Simulation summary

In experiments on unstrained Al2Cu (I4/mcm), the volume is 14.96 Å³/atom (diffraction).
Q: What does PET-OMat-S (machine-learned potential) give for Al2Cu (space group P-3m1) (+3% biaxial strain in the (11-20) plane)?
A: The V/N is 15 Å³/atom.

Q: What does DFT-LDA give for NaTaSO₂ (space group P4/mmm, #123) ((110) in-plane biaxial strain of +2%)?
A: The strain energy per atom is 9.368 meV per atom and the average in-plane stress (σ_xx + σ_yy)/2 (tensile > 0) is 5.062 GPa.